Compound  Space group  Method  Elastic stiffness c33 [GPa]  Elastic stiffness c44 [GPa]  Elastic stiffness c66 [GPa]  lab value
SmAlO3  Pnma  HSE06  402  150  156  -
Li2B4O7 (LTB)  I4_1cd  r²SCAN+rVV10  51.0  58.3  56.9  C33 = 53.9 GPa (single crystal), C44 = 57.3 GPa (tetragonal), C66 = 46.7 GPa (tetragonal (4mm), single crystal)
Ru (ruthenium metal)  -  vdW-DF3-opt2  673  195  202  C33 = 624.2 GPa (hcp), C44 = 181 GPa, C66 = 187.4 GPa (hexagonal, single crystal, 298 K)
ReB4 (rhenium tetraboride)  P6_3/mmc  HSE06+D3  1147  222  258  -